Computed values

[DFT (PBEsol)] zincblende mercury(II) selenide: V/N = 28.8 Å³/atom; vs observed: volume 28.15 Å³/atom (diffraction)
[PET-OMAD-S (machine-learned potential)] Na₂AgBiS₄ (space group P4̄2c, No. 112), P-4 order with 67% unlike pairs: V/N = 27.3 Å³/atom